Au4PCl (R-3m) was studied in r2SCAN+rVV10, where its volume equals 24.3 Å³/atom.
Within r2SCAN+U, actinium tungsten oxide (Ac2W2O7) (I41/a) is found to have a volume of 14.5 Å³/atom.
barium manganese selenide (BaMn3Se4) (P6522) was studied in r²SCAN, where its volume equals 27.7 Å³/atom.
Within r2SCAN+rVV10, indium bismuth antimonide (In2BiSb) (Cmmm) is found to have a volume of 38.4 Å³/atom.
Within r2SCAN+rVV10, AgTa2Se4 (P63/mmc) (no spin) is found to have a volume of 22.3 Å³/atom.
Within r2SCANh, cubic pyrochlore AgSbO3 is found to have a volume of 13.5 Å³/atom. Measurements on AgSbO3 (Fd-3m) find a volume of 13.44 Å³/atom (298 K, diffraction).
CrP2N5 (P-1) was studied in r2SCAN+rVV10, where its volume equals 12.8 Å³/atom.
magnesium chromium arsenide (Mg5CrAs4) (R3m) was studied in r2SCAN+rVV10, where its volume equals 20.4 Å³/atom.
Within r²SCAN, indium gallium oxide (InGaO) (P21/c) is found to have a volume of 19.2 Å³/atom.
Sr2N2S (P42/mmc) was studied in r²SCAN, where its volume equals 20.4 Å³/atom.
Within r²SCAN, yttrium silicide (Y2Si3) (Pnma) is found to have a volume of 21.3 Å³/atom.
Ga2Se (P-3m1) was studied in r2SCAN+rVV10, where its volume equals 23.5 Å³/atom.
Within r²SCAN, magnesium tantalum oxide (Mg2TaO4) (Pnnm) is found to have a volume of 10.8 Å³/atom.
Within r²SCAN, SrGeO2 (Cc) is found to have a volume of 16.9 Å³/atom.
Within r²SCAN, gold ruthenium oxide (Au2RuO3) (Pm) is found to have a volume of 14.4 Å³/atom.
copper manganese gallium selenide (CuMn4GaSe8) (F-43m) was studied in r²SCAN, where its volume equals 21.3 Å³/atom.
Within r2SCAN+U, copper nickel chloride (Cu2NiCl6) (C2/m) is found to have a volume of 21.9 Å³/atom.
Nd4Sr4N2H7F7 (F-43m) was studied in r²SCAN, where its volume equals 15.4 Å³/atom.
barium technetium oxide (BaTcO3) (Pm-3m) was studied in r²SCAN, where its volume equals 13.1 Å³/atom.
Within r²SCAN, titanium germanide (TiGe5) (Pmma) is found to have a volume of 20.5 Å³/atom.
Within r2SCAN+rVV10, Mg3O2Se (I4/mmm) is found to have a volume of 13.8 Å³/atom.
Within r2SCAN+U, manganese molybdenum oxide (Mn2MoO6) (C2/c) is found to have a volume of 12.2 Å³/atom.
Within r2SCAN+rVV10, beryllium bismuth phosphide (Be3Bi2P4) (C2/c) is found to have a volume of 19.9 Å³/atom.
Within r2SCAN+rVV10, lanthanum cobalt antimonide (La2CoSb3) (Pnma) is found to have a volume of 28.7 Å³/atom.
thulium osmium telluride (Tm5OsTe4) (I4/mmm) was studied in r2SCAN+rVV10, where its volume equals 26.9 Å³/atom.
Within r²SCAN, ZrVGe2 (Cmmm) is found to have a volume of 16.7 Å³/atom.
CeNb2Sb4 (P21/m) was studied in r2SCAN+rVV10, where its volume equals 25.1 Å³/atom.
Zn3MoO5 (P3) was studied in r²SCAN, where its volume equals 11.9 Å³/atom.
aluminum molybdenum nitride (AlMo4N5) (Cm) was studied in r²SCAN, where its volume equals 9.9 Å³/atom.
Within r²SCAN, AgZrO3 (P-1) is found to have a volume of 12.9 Å³/atom.
Within r2SCAN+U, V3MgSi2O8 (R-3m) is found to have a volume of 9.8 Å³/atom.
Ta2NO7 (P-1) was studied in r2SCAN+rVV10, where its volume equals 12.2 Å³/atom.